Simulation summary

Task: estimate the GLLB-SC result for a freestanding sheet of Sn$_{2}$SeTe in P2$_{1}$/m (1 ML).
Answer: calculated band gap 1.65 eV

Q: What does PBEsol give for the (100) surface of PdNi5 in C2/m (11.3 Å film)?
A: The mean nearest-neighbour (NN) spacing is 2.407 Å, the geometric slab thickness excluding atomic radii is 9.790 Å and the smallest interatomic separation is 2.344 Å.

Task: estimate the HSE06@PBE result for rhombohedral boron nitride.
Answer: calculated lowest direct bandgap 6.153 eV
In experiments on BN (hexagonal layered, P63/mmc), the smallest direct gap is 6.36 eV (film, 300 K, photocurrent excitation spectroscopy).

Task: estimate the WC result for calcite-type nitrate of soda.
Answer: calculated largest energy gap near the Fermi level 3.048 eV and calculated energy gap between occupied and unoccupied states 3.048 eV

Task: estimate the r2SCAN result for Se substituting for As (Se$_{As}$) (next to 3 Ga and 1 In) in In$_{3}$Ga$_{4}$P$_{5}$As$_{2}$ in Cm (1 out of 4) (remark: doubtful).
Answer: ΔE$_{sub}$ 0.55 eV

Q: What does PBE give for a neutral Zr-on-Hf antisite (next to 3 C and 3 N) in Hf2ZrC2N in P3m1 (under +2.4% of biaxial strain in the (0001) plane, 24-atom cell)?
A: The DOS near E$_{F}$ (about ±0.4 eV) is 0.182 states/eV per atom.

Q: What does PBEsol give for the (100) surface of CuV2O6 in P-1 (10.4 Å film)?
A: The total magnetic moment per atom is 0.11 μB per atom.

Q: What does PBE give for C substituting for N (next to 2 Mo and 4 Nb) in NbMoN2 in Pmm2 (6.25% C)?
A: The DOS near E$_{F}$ (about ±0.4 eV) is 0.354 states/eV per atom.

Q: What does mBJ give for La$_{2}$PN in P4/mmm?
A: The calculated band gap is 0.30 eV.

Q: What does r2SCAN give for a (1 0 0)-oriented surface of Ga$_{2}$AlP$_{3}$ (gallium aluminum phosphide) in I$\bar{4}$m2 (3.9 Å thin film)?
A: The E$_{vac}$ − E$_{CBM}$ is 3.66 eV.

Task: estimate the WC result for Zn$_{5}$SeTe$_{4}$(11$\bar{2}$0) surface in R3m (6.4 Å thin film).
Answer: ionisation energy 5.38 eV

Q: What does r2SCAN give for the (110) surface of GeSiO4 in C2221 (10.0 Å film)?
A: The E$_{vac}$ − E$_{CBM}$ is 3.87 eV.

Task: estimate the r2SCAN result for Ga substituting for Cd in SnCdSe2 in P4/mmm (1 in 8) (remark: doubtful).
Answer: ΔE$_{sub}$ 0.38 eV

Q: What does WC give for L12 Mg$_{3}$Sn(1 1 1) surface (7.7 Å thin film) (remark: doubtful: it includes the strain energy of another functional's geometry)?
A: The specific surface energy is 0.60 J m-2.

Task: estimate the r²SCAN+rVV10 result for YTaBr$_{5}$Cl$_{3}$ in P1 (remark: doubtful: it includes the strain energy of another functional's geometry).
Answer: YTaCl$_{8}$–YTaBr$_{8}$ mixing energy (P2 endmembers as reference) 2.292 meV/atom

Q: What does PBE give for the neutral Si vacancy (V$_{Si}$) (10-fold site) in TiCoGe$_{2}$Si$_{2}$ in R3m (24-atom cell, chemical potentials of the pure elements)?
A: The ΔE$_{f}$ is 1.74 eV.

Task: estimate the MACE-MPA-0 (machine-learned potential) result for anatase-type ZrO2 in I41/amd.
Answer: elastic constant C$_{44}$ 10.73 GPa, Poisson's ratio (Voigt–Reuss–Hill average) 0.410, longitudinal wave velocity of the polycrystalline aggregate 6.495 km/s, aggregate shear-wave velocity V$_{S}$ 2.534 km/s and Debye temperature from elastic constants 346.8 K
In the lab, ZrO2 (phase not stated) shows a Poisson's ratio of 0.31 (ceramic, sintered), a longitudinal speed of sound of 7020 m/s (ceramic, sample density 5.70 g/cm3) and a transverse speed of sound of 3660 m/s (ceramic, sample density 5.70 g/cm3).

Q: What does PBE+D3(BJ) give for clinoenstatite-type magnesium metagermanate?
A: The calculated band gap is 2.43 eV.
Experimentally, MgGeO3 (Pbca) has an optical gap of 5.68 eV (polycrystal, 295 K, diffuse reflectance).

Q: What does PET-OMat-S (machine-learned potential) give for potassium bismuth disulfide(10$\bar{1}$0) surface in R$\bar{3}$m (3.6 Å thin film)?
A: The specific surface energy is 0.39 J m-2.

Task: estimate the PBEsol result for elemental tin in Cmcm.
Answer: highest Gamma-point phonon wavenumber of the calculated cell 189.0 1/cm

Q: What does PBE give for a (1 0 0)-oriented surface of FePdSi$_{2}$ (iron palladium silicide) in P2$_{1}$ (13.9 Å thin film) (remark: doubtful)?
A: The specific surface energy is 1.10 J m-2.

Task: estimate the r2SCAN result for Nb$_{6}$GaGe (niobium gallium germanide) in Pm$\bar{3}$.
Answer: DOS near E$_{F}$ (about ±0.4 eV) 1.102 states/eV per atom and Nb$_{3}$Ge–Nb$_{3}$Ga mixing energy (Pm$\bar{3}$n endmembers as reference) -0.094 meV/atom

Task: estimate the PBE result for a neutral S-on-Se antisite in CdZnSSe in P3m1 (under +1% of biaxial strain in the (0001) plane (on the ordered crystal's own axes), 36-atom cell).
Answer: average nearest-neighbor outward relaxation at the defect site -0.087 Å and displacement d$_{max}$ of the most displaced host atom 0.088 Å

Task: estimate the r²SCAN+rVV10 result for C substituting for N (C$_{N}$) in Hf$_{3}$ZnN (hafnium zinc nitride) in Cmcm (1 out of 6).
Answer: ΔE$_{sub}$ 1.86 eV